{"formula": "tetragonal Ba2PbSnO6", "sg": "P4/mmm, no. 123", "case": "biaxially strained by +3% in the (001) plane, cell otherwise fixed", "xc": "GGA-PBE", "remark": "doubtful", "average DOS within approximately ±0.2 eV of the Fermi level [states/eV per atom]": 0.147}
{"formula": "LiZnP", "sg": "F-43m", "case": "+1.5% uniaxial strain along [110]", "xc": "GGA-PBE", "effective mass of electrons [mₑ]": 0.33}
{"formula": "monoclinic WZr3SeTe7", "sg": "Pm, no. 6", "xc": "r²SCAN+rVV10", "V/N [Å3/atom]": 29}
{"formula": "monoclinic Hf2ZrTiSi4", "sg": "Pm, no. 6", "case": "under biaxial strain of +1.5% in the (001) plane", "xc": "GGA-PBEsol", "V/N [Å3/atom]": 17}
{"formula": "monoclinic GdGa3O6", "sg": "Cm, no. 8", "case": "in the InGa3O6 lattice", "xc": "GGA-PBE", "magnetization M [Bohr magnetons per atom]": 0.7}
{"formula": "orthorhombic TiSiO4", "sg": "Cmmm, no. 65", "case": "under uniaxial strain of +4.5% in the [001] direction", "xc": "HSE06", "computed smallest valence-to-conduction band gap at the same k-point [eV]": 2.722}
{"formula": "tetragonal ordered Zr0.75Hf0.25O2", "sg": "P4/mmm, no. 123", "case": "under 4.5 GPa", "xc": "r²SCAN", "V/N [Å3/atom]": 11}
{"formula": "monoclinic ordered W0.25Mo0.75O3", "sg": "Pm, no. 6", "xc": "LDA", "remark": "doubtful: it includes the strain energy of another functional's geometry", "formation enthalpy [eV per atom]": -2.2}
{"formula": "monoclinic MgZnSi2N4", "sg": "P2_1, no. 4", "case": "under biaxial strain of +0.75% in the (001) plane", "xc": "GGA-PBEsol", "harmonic average of the effective mass of holes over crystal directions [mₑ]": 1.314, "total energy per atom referenced to zero strain [meV per atom]": 1.214, "average in-plane stress (tensile positive) [GPa]": 2.604}
{"formula": "NbMoS4", "case": "two-dimensional structure", "xc": "GGA-PBEsol", "E_vac − E_F [eV]": 6.1}
{"formula": "cubic Y4As2Te3", "sg": "P-43m, no. 215", "xc": "GGA-PBE", "remark": "doubtful: the gap is so narrow that the bands may be crossed or inverted", "computed E_g [eV]": 0.1}
{"formula": "orthorhombic BaPt3O6", "sg": "Cmmm, no. 65", "xc": "rev-vdW-DF2", "remark": "doubtful: it includes the strain energy of another functional's geometry", "formation enthalpy [eV per atom]": -1.1}
{"formula": "NbSiC2", "sg": "R3m", "case": "+1.5% uniaxial strain along [1-100]", "xc": "GGA-PBE", "computed E_g [eV]": 0.0}
{"formula": "tetragonal SrLaAlO4", "sg": "I4mm, no. 107", "xc": "GGA-PBE", "formation enthalpy [eV per atom]": -3.2}
{"formula": "tetragonal Pb2ZrTiO6", "sg": "P4/mmm, no. 123", "xc": "GGA-PBE", "remark": "doubtful", "effective mass of electrons [mₑ]": 0.27}
{"formula": "monoclinic ordered AlP0.75As0.25", "sg": "Pm, no. 6", "case": "biaxially strained by +1.5% in the (100) plane, cell otherwise fixed", "xc": "GGA-PBEsol", "remark": "doubtful", "effective mass of electrons [mₑ]": 0.32}
{"formula": "rhombohedral LiTaO3", "sg": "R-3c, no. 167", "case": "under 12 GPa", "xc": "GGA-PBEsol", "volumetric strain [%]": -6.214}
{"formula": "PbGe11", "sg": "P3m1", "xc": "PET-OMAD-S (machine-learned potential)", "bulk elastic modulus [GPa]": 57}
{"formula": "B2 NiAl", "sg": "Pm-3m", "case": "-2% uniaxial strain along [111]", "lab value": "unstrained NiAl (Pm-3m): volume 11.96 Å³/atom (diffraction)", "xc": "EAM (force field)", "V/N [Å3/atom]": 13}
{"formula": "hexagonal ZrMoS4", "sg": "P-6m2, no. 187", "case": "under uniaxial strain of -1.6% in the [0001] direction", "xc": "LDA", "remark": "doubtful", "average DOS within approximately ±0.2 eV of the Fermi level [states/eV per atom]": 0.212}
{"formula": "orthorhombic CdHgZnSe3", "sg": "Imm2, no. 44", "case": "under uniaxial strain of -2.25% in the [100] direction", "xc": "GGA-PBEsol", "length of lattice vector a [angstrom]": 4.094, "unit cell dimension b [angstrom]": 4.193, "cell length c [angstrom]": 18.26, "mass density [g/cm3]": 6.518, "mean NN distance [angstrom]": 2.540, "minimum distance from Cd to its nearest neighbors [angstrom]": 2.612}
{"formula": "MnI2", "case": "two-dimensional structure", "xc": "r²SCAN", "magnetization M [Bohr magnetons per atom]": 1.7}
{"formula": "trigonal TiMo3Al2C2", "sg": "P3m1, no. 156", "case": "[0001] axis strained by +2%, remaining dimensions unchanged", "xc": "GGA-PBEsol", "mean NN distance [angstrom]": 2.272, "minimum distance from Mo to its nearest neighbors [angstrom]": 2.104, "largest Mo–ligand distance in the first coordination shell [angstrom]": 2.109}
{"formula": "rhombohedral CaMg4Sc", "sg": "R3m, no. 160", "xc": "GGA-PBEsol", "V/N [Å3/atom]": 25}
{"formula": "ThSbSe", "sg": "P4/nmm", "xc": "SevenNet-0 (machine-learned potential)", "formation enthalpy [eV per atom]": -1.3}
{"formula": "monoclinic In5GaSb6", "sg": "C2/m, no. 12", "case": "sheared by +1.2% between the [010] and [001] axes", "xc": "GGA-PBE", "remark": "doubtful", "average DOS within approximately ±0.4 eV of the Fermi level [states/eV per atom]": 0.554}
{"formula": "hexagonal CdSe", "sg": "P-6m2, no. 187", "lab value": "CdSe (P63mc): volume 28.05 Å³/atom (diffraction)", "xc": "LDA", "V/N [Å3/atom]": 22}
{"formula": "ZrPbPBr", "case": "two-dimensional structure, under an in-plane biaxial strain of +2.4%", "xc": "GGA-PBE", "E_vac − E_F [eV]": 4.2}
{"formula": "ZrTiSn2Te8", "sg": "P2/m", "xc": "MACE-MPA-0 (machine-learned potential)", "remark": "doubtful: it includes the strain energy of another functional's geometry", "formation enthalpy [eV per atom]": -0.4}
{"formula": "orthorhombic NiZnO4", "sg": "Amm2, no. 38", "xc": "LDA", "V/N [Å3/atom]": 9}
{"formula": "orthorhombic InB5P6", "sg": "Amm2, no. 38", "xc": "optB88-vdW", "V/N [Å3/atom]": 18}
{"formula": "Ge15Si", "sg": "P3m1", "case": "+1.2% biaxial strain in the (0001) plane", "xc": "PET-OMAD-S (machine-learned potential)", "V/N [Å3/atom]": 23}